Li2MgSiSe4 (space group Pmn21) | r²SCAN | mean Bader basin volume (Li) 3.8 Å³ | mean Bader basin volume (Mg) 7.1 Å³ | mean Bader basin volume (Si) 8.2 Å³ | mean Bader basin volume (Se) 41.5 Å³
Cu3Mn(PO4)4 (space group Pm) | r²SCAN+U | electrons per atom (filled shells, O 2p) 5.0 | band centre from the valence band top (filled shells, O 2p) -3.24 eV
CaCoP2O7 (space group P-1) | r²SCAN+U | volume 11 Å³ per atom [experiment: volume 11.65 Å³/atom (diffraction)]
Sc3Ag4Al2 (space group C2/m) | r²SCAN | width of hyperbolic range 0.00 eV | mean interband ε2 from 800 to 2500 nm 37
SrSc2In3 (space group P4/mmm) | r²SCAN | states at the Fermi level 0.65 per eV per atom
SrLa4Ag5 (space group P4/mmm) | r²SCAN | bulk modulus 49 GPa
C7H5N3O (space group P21/c) | r²SCAN+rVV10 | distance to the next valence band 0.00 eV
Cs2NpB2O7 (space group C2/c) | r²SCAN+U | volume 17 Å³ per atom
C14H17ClN2 (space group P-1) | r²SCAN+rVV10 | gap slope with pressure -121 meV/GPa | calculated gap slope with log volume 1.59 eV | calculated least direct gap slope with log volume 1.43 eV | hydrostatic bulk modulus 13.1 GPa
orthorhombic Mo2NiB2 | r²SCAN | volume 10 Å³ per atom [experiment: volume 10.23 Å³/atom (diffraction)]
Fr2CaBr4 (space group I4/mmm) | r²SCAN+rVV10 | distance to the next valence band 0.00 eV
Zr3Ru2RhGa3 (space group P-62m) | r²SCAN (remark: metallic, and in good metals electrons carry most of the heat) | bulk over shear modulus 3.14 | longitudinal sound speed 5.21 km/s | transverse sound speed 2.46 km/s | mean sound speed 2.77 km/s | Debye temperature 322 K | minimum lattice thermal conductivity 0.86 W/(m K)
V2CrFe (space group Fm-3m) | r²SCAN | interband ε2 (3 eV) 19 | interband ε2 (5 eV) 11
C32H30N6O6V2 (space group P-1) | r²SCAN+rVV10 | electron mass (at 7° from [11−1]) 2.4 m_e | electron mass (at 16° from the normal to the bc plane) 13 m_e | electron mass (at 15° from [011]) 22 m_e
AlSnSe (space group R-3m) | r²SCAN+rVV10 | width of hyperbolic range 0.20 eV | mean interband ε2 from 800 to 2500 nm 3.3
K2PtICl3 (space group Amm2) | r²SCAN+rVV10 | distance to the next valence band 0.52 eV
Ag3AsSe3 (space group C2/c) | r²SCAN | electron density of states mass 2.9 m_e | effective density of conduction states at 300 K 1.2e+20 per cm³ | distance to the next conduction band 0.10 eV | hole mass 1.1 m_e | hole density of states mass 1.9 m_e | effective density of valence states at 300 K 6.3e+19 per cm³
Li2Co(CO3)2·4H2O (space group C2/c) | r²SCAN+U+rVV10 | hole mass (along a) 10 m_e | hole mass (along b) 15 m_e
Ca2Cu2SbAs (space group P-6m2) | r²SCAN | bulk modulus 63 GPa
Sr7Al13 (space group P-3m1) | r²SCAN | volume 25 Å³ per atom
BaMgIrAl2 (space group P4/mmm) | r²SCAN | states at the Fermi level per eV per atom of its element (Ba 5d) 0.85 | states at the Fermi level per eV per atom of its element (Ir 5d) 0.29 | states at the Fermi level per eV per atom of its element (Al 3p) 0.18
Nb2FePdSn2 (space group I-42d) | r²SCAN | energy above hull 48 meV/atom | cohesive energy 4.92 eV/atom | density 8.64 g/cm³ | formation energy with spin-orbit coupling -0.224 eV/atom
C20H36Cl2CuN12O8 (space group P-1) | r²SCAN+rVV10 | mean electron mass 28.00 electron masses
Ba2GaTe (space group Cmcm) | r²SCAN+rVV10 | field gradient Vzz (Ga) 4.58 ×10²¹ V/m² | field gradient's asymmetry (Ga) 0.52 | quadrupole coupling size (Ga) 18.9 MHz | highest NQR line (Ga) 9.88 MHz | field gradient Vzz (Te) 1.90 ×10²¹ V/m² | field gradient's asymmetry (Te) 0.73